DFT results

compound  symmetry  case  theory  result  measured
HfCO4  No. 141  -  r2SCAN+rVV10  cell volume per atom 9.2 A^3/atom  -
LiBe4In4Al5Si6N20  No. 7  -  G0W0@r2SCAN, before the exciton  one-shot GW bandgap before subtracting the exciton binding energy 4.99 eV  -
MnFeIn2O6  No. 59  -  r2SCAN+U  calculated lowest direct bandgap 1.80 eV  -
AgVF5  No. 15  -  r2SCAN+U  calculated bandgap energy 0.96 eV  -
Fe3CrO6  No. 206  (100) surface  r2SCAN+U  surface energy σ 1.71 J/m^2  -
FeRhO3  No. 148  -  r2SCAN+U  net magnetisation per magnetic atom with non-collinear spins allowed 0.00 μB  -
HfSb  No. 198  (201) surface  r2SCAN meta-GGA  surface energy σ 1.24 J/m^2  -
strontium monoxide  No. 194  -  a learned potential, on a structure that the potential relaxed and DFT didn't  MLIP-relaxed volume (no DFT relaxation) 16.70 A^3/atom; MLFF formation energy E_form of the MLFF-optimised structure without DFT re-optimisation -2.981 eV atom⁻¹; ML-potential decomposition energy (negative if stable, structure relaxed by the potential and not by DFT) 99 meV per atom  SrO (Fm-3m): volume = 17.18 Å³/atom (diffraction); SrO (NaCl type, Fm-3m): formation enthalpy = -3.068 eV/atom (298 K)
SnGe2  P63/mmc  -  r2SCAN meta-GGA  mass per unit volume 6.50 g/cm^3; energy relative to competing phases 296 meV per atom; energy of cohesion 3.38 eV atom⁻¹; electronic density of states at the Fermi level N(E_F) 0.51 per eV per atom  -
Li5Fe3O8  No. 12  -  r2SCAN+U  net magnetic moment μ 0.00 Bohr magnetons per atom  -
PbTi11N11  P4/nmm  -  r2SCAN meta-GGA  enthalpy of formation -1.79 eV atom⁻¹  -
CaFe10O16  No. 20  -  r2SCAN+U  enthalpy of formation -1.79 eV atom⁻¹  -
Y2Mg3As2N2  R-3m  -  r2SCAN+rVV10  cell volume per atom 17.4 A^3/atom  -
RaAg2F8  No. 82  -  r2SCAN meta-GGA  calculated lowest direct bandgap 2.32 eV  -
YZn3GaBi4  P1  -  r2SCAN+rVV10  mass per unit volume 8.55 g/cm^3; energy relative to competing phases 57 meV per atom; energy of cohesion 2.74 eV atom⁻¹; electronic density of states at the Fermi level N(E_F) 0.19 per eV per atom  -
CuMnRh2O5  P-6m2  -  r2SCAN+U  incompressibility 201 GPa  -
germanium(II) bromide  No. 227  (110) surface  r2SCAN meta-GGA  surface energy σ 0.07 J/m^2  -
Mg5CBi2  No. 62  -  PET-OMat, harmonic, on a structure that the potential relaxed and DFT didn't  lowest Γ-point optical phonon frequency from a machine-learned potential (negative if imaginary) 13 cm-1; ω_max(Γ) (MLIP, no LO-TO splitting) 567 cm-1; minimum phonon frequency over cell-doubling q-points with a machine-learned interatomic potential (negative values denote imaginary frequencies) 13 cm-1; MLIP minimum phonon frequency ω_min (negative if imaginary, otherwise 0) 0 cm-1; highest phonon frequency from a machine-learned interatomic potential 569 cm-1; average phonon frequency from a machine-learning interatomic potential 200 cm-1  -
Ru2VO7  P21/c  -  r2SCAN+rVV10  cell volume per atom 10.8 A^3/atom  -
Ti2AuZnSb3  No. 8  -  r2SCAN+rVV10  site magnetic moment (max.) 0.67 μB; net magnetization 0.00 T; magnitude of the spin polarisation P at the Fermi energy 0.00 %; energy change from FM to the most stable non-FM ordering -36 meV per magnetic atom  -
Li3Mn4CuP4  No. 129  -  r2SCAN meta-GGA  incompressibility 61 GPa  -
nickel disulphide  No. 58  double counting: fixed, bands: r2scan, kelvin: 600  r2SCAN+DMFT at 600 K with a fixed double counting  minimum of the magnetic-ion character at the VBM and at the CBM (DMFT, 0 if gapless or if the gap is set by a wide band) 0.00 %  -
ZrSe4  No. 15  -  r2SCAN+rVV10  cell volume per atom 27.1 A^3/atom  -
sulfuryl difluoride  No. 42  -  derived from diffusion Monte Carlo on cohesion (with LDA's fixed nodes) and from the RPA on formation and cohesion (on r2SCAN's orbitals)  RPA underestimation of the cohesive energy 0.29 eV atom⁻¹  -